chalcopyrite MgSiP2 | HSE06 | calculated smallest direct gap 2.003 eV | hole mass (harmonic mean over directions) 0.355 m_e [experiment: band gap = 2.34 eV (chalcopyrite, UV-vis-NIR transmittance)]
AgCu2Al5 intermetallic (Cm) | PBEsol | density of states within about 0.2 eV of the Fermi level 0.289 states/eV per atom